First-principles data

Compound; Space group; System; Functional; Remark; Highest optical phonon frequency at Γ [cm⁻¹]; experiment
Mg2Cd4HgSe7; R3m; -; PET-MAD-S 1.6 (machine-learned potential); without LO-TO splitting; 318; -
WS2; P6_3/mmc, no. 194; +1% biaxial strain in the (0001) plane; PBE+D3(BJ); without LO-TO splitting; 433; unstrained WS2 (P63/mmc): highest zone-centre phonon = 438.3 cm⁻¹ (powder, 300 K, infrared reflectance)
CrOF; -; 2D sheet; MACE-MPA-0 (machine-learned potential); without LO-TO splitting; 555; -
ScIn5N6; R3, no. 146; -; GFN1-xTB (tight binding); without LO-TO splitting; 522; -